Calculated properties

At the r2SCAN+rVV10 level, LaBiO2I2 (P4mm) shows a V/N of 25.4 Å³/atom.

According to PBE+D3(BJ), NbSSe (P6_3mc, no. 186) has a V/N of 20.0 Å³/atom.

According to PET-MAD-S 1.6+D3(BJ) (machine-learned potential), AsGa6In6P2Sb9 (P1, no. 1) has a V/N of 29.2 Å³/atom.

According to PET-OMAD-S (machine-learned potential), nickeline (AsNi) (P6_3/mmc, no. 194) has a V/N of 14.0 Å³/atom. When it is measured, the volume is 14.07 Å³/atom (diffraction).

According to r²SCAN, ordered Al0.25In0.5Ga0.25As0.25P0.75 (Cm, no. 8) has a V/N of 23.5 Å³/atom.

At the GGA-PBE level, ordered GeS0.2Se0.2Te0.6 (Cm, no. 8) shows a V/N of 25.7 Å³/atom.

According to r2SCAN+D3(BJ), Br3Sb (R-3, no. 148) has a V/N of 35.6 Å³/atom. Experiment gives Br3Sb (P212121) a volume of 34.39 Å³/atom (diffraction).

According to PBE+D3(BJ), HfSSe5Sn2 (Cm, no. 8) has a V/N of 25.0 Å³/atom.

According to PET-OMAD-S+D3(BJ) (machine-learned potential), AlBr2N2Nb (Pm, no. 6) has a V/N of 16.2 Å³/atom.

According to GGA-PBEsol, CsKO3Pb (P2_1/m, no. 11) has a V/N of 20.3 Å³/atom.

At the revPBE level, NiPt (R-3m, no. 166) shows a V/N of 13.8 Å³/atom.

At the SevenNet-l3i5 (machine-learned potential) level, CoFe4 (R-3m, no. 166) shows a V/N of 11.8 Å³/atom.

According to GGA-PBEsol, ordered In0.5Al0.25Ga0.25Sb (Pm, no. 6) has a V/N of 31.7 Å³/atom.

At the r²SCAN level, GaInO3 (R3c, no. 161) shows a V/N of 11.0 Å³/atom. As measured, GaInO3 (P63/mmc) has a volume of 11.42 Å³/atom (diffraction).

At the SevenNet-l3i5 (machine-learned potential) level, Ru2CoCu (Pmmm) shows a V/N of 12.6 Å³/atom.

According to MACE-MPA-0 (machine-learned potential), MnFe6 (C2/m) has a V/N of 10.8 Å³/atom.

At the r2SCAN+rVV10 level, GeSSe (P3m1, no. 156) shows a V/N of 21.4 Å³/atom.

At the GGA-PBEsol level, alpha-O2Pb (Pbcn, no. 60) shows a V/N of 13.7 Å³/atom. Experiment gives O2Pb (Pbcn) a volume of 13.49 Å³/atom (diffraction).

According to MEAM (force field), L10 CoPt has a V/N of 13.5 Å³/atom. Experimentally, it has a volume of 13.34 Å³/atom (diffraction).

According to SevenNet-l3i5 (machine-learned potential), AlAsGa2Li2 (P3m1, no. 156) has a V/N of 18.2 Å³/atom.

At the GGA-PBEsol level, zircon-type O4PY shows a V/N of 11.9 Å³/atom. In the lab, it shows a volume of 11.90 Å³/atom (diffraction).

At the r²SCAN level, CoNiPd2 (Pmm2, no. 25) (remark: doubtful: it relaxed to a cell whose proportions differ from the given one's by over 8%) shows a V/N of 13.0 Å³/atom.

According to rVV10, GeO (P4/nmm, no. 129) has a V/N of 15.0 Å³/atom.

According to GGA-PBE, Sc2InN3 (C2/m) has a V/N of 12.1 Å³/atom.

At the GGA-PBE level, Al4P3Sb (Cm) shows a V/N of 23.0 Å³/atom.

According to MACE-MPA-0 (machine-learned potential), ordered Ba0.5Sr0.25Ca0.25NbO3 (I4/mmm, no. 139) has a V/N of 13.8 Å³/atom.

At the LDA level, ordered Mg0.8Zn0.2O (Immm, no. 71) shows a V/N of 9.1 Å³/atom.

At the GGA-PBEsol level, ordered ZrGe0.5Si0.5O4 (Imm2, no. 44) shows a V/N of 10.7 Å³/atom.

According to GGA-PBE, WGeSi (Cmcm) has a V/N of 14.6 Å³/atom.

According to GGA-PBEsol, CoGePd (P4/nmm, no. 129) has a V/N of 13.3 Å³/atom.

According to SevenNet-0 (machine-learned potential), BGa3P4 (P-43m, no. 215) has a V/N of 18.1 Å³/atom.

According to r²SCAN, ordered KCl0.6Br0.4 (C2/m, no. 12) has a V/N of 33.0 Å³/atom.